(001) monoclinic hafnium(IV) oxide surface, t_film = 7.8 Å
functional: DFT-LDA
remark: doubtful: the cells may differ in a second way, such as a distortion that only some of them made, so their differences needn't come from the stated change
ionization potential (IP): 7.53 eV

magnesium zinc oxide MgZnO2 (space group R-3m), (10-10) slab, t_film = 4.3 Å
functional: DFT (PBEsol)
ionization potential (IP): 4.10 eV

(001) titanium(IV) oxide-II surface, t_film = 9.8 Å
functional: DFT (PBEsol)
ionization potential (IP): 7.01 eV
expt.: TiO2 (P42/mnm): ionisation energy = 7.57 eV (single crystal, (001) face, UPS work function plus XPS valence-band edge)

(111) strontium dihydride surface (space group Fm-3m), t_film = 16.9 Å
functional: DFT (PBE)
ionization potential (IP): 3.99 eV

SnSSe (space group P3m1), sheet, 3 layers
functional: DFT-LDA
remark: doubtful
ionization potential (IP): 6.04 eV

W6PS5Se6, 2D form, pair in the middle configuration
functional: DFT (PBE)
remark: doubtful
ionization potential (IP): 5.04 eV

SnGePCl (space group Pmn2_1), 2D form, 2-layer-thick film
functional: HSE06@PBE
ionization potential (IP): 5.80 eV

Ge2SbAlSe5 (space group P3m1), sheet, 1 layer
functional: DFT (r2SCAN)
remark: doubtful
ionization potential (IP): 5.80 eV

CsICl2 (space group R-3m), (10-10) surface, 3.6 Å film
functional: DFT (PBEsol)
ionization potential (IP): 6.62 eV

alpha-SnO (space group P4/nmm), sheet, 2 layers
functional: revPBE+D3
ionization potential (IP): 4.24 eV
expt.: SnO (P4/nmm): ionisation energy = 4.65 eV (film, p-type, measured in air, photoelectron spectroscopy in air)

(11-20) Cd2AsCl surface (space group P3m1), t_film = 8.9 Å
functional: revPBE+D3(BJ)
ionization potential (IP): 5.02 eV

AgPS3 (space group C2/m), (110) surface, 5.7 Å film
functional: DFT (PBE)
ionization potential (IP): 5.71 eV

(001) Pb2SeTe surface (space group P-1), t_film = 7.3 Å
functional: DFT-LDA
ionization potential (IP): 4.22 eV

In3GaSe3S (space group Pm), sheet, 1 layer
functional: PBE+D3(BJ)
ionization potential (IP): 6.02 eV

α-quartz SiO2 (space group P3121), (0001) surface, 5.5 Å film
functional: DFT (PBE)
ionization potential (IP): 8.52 eV
expt.: SiO2 (amorphous): ionisation energy = 9.4 eV

(11-20) InAlPAs surface (space group R3m), t_film = 16.3 Å
functional: DFT (PBEsol)
ionization potential (IP): 5.02 eV

Sb4Ga2Se6Te3 (space group Cm), 2D form, 2-layer-thick film
functional: PBE+D3
remark: doubtful
ionization potential (IP): 4.38 eV

SnGeS2Se2 (space group Pm), 2D form, 2-layer-thick film
functional: DFT-LDA
remark: doubtful
ionization potential (IP): 6.33 eV

(100) Cs2InAlBr4Cl2 surface (space group I4/mmm), t_film = 11.9 Å
functional: DFT (PBEsol)
remark: doubtful: the cell's symmetry or starting geometry may have kept it from a lower structure
ionization potential (IP): 5.32 eV

Si3H, sheet
functional: DFT (r2SCAN)
ionization potential (IP): 4.96 eV

(100) monoclinic InGaO3 surface (space group C2/m), t_film = 12.7 Å
functional: DFT (PBEsol)
ionization potential (IP): 6.74 eV

(11-20) B2NP surface (space group P3m1), t_film = 5.8 Å
functional: DFT (PBE)
ionization potential (IP): 5.27 eV

magnesium cadmium zinc oxide MgCdZn2O4 (space group Cm), (010) slab, t_film = 5.0 Å
functional: PBE+D3(BJ)
ionization potential (IP): 5.63 eV

GeZrO4 (space group Cmmm), (010) surface, 13.4 Å film
functional: r2SCAN+rVV10
ionization potential (IP): 7.68 eV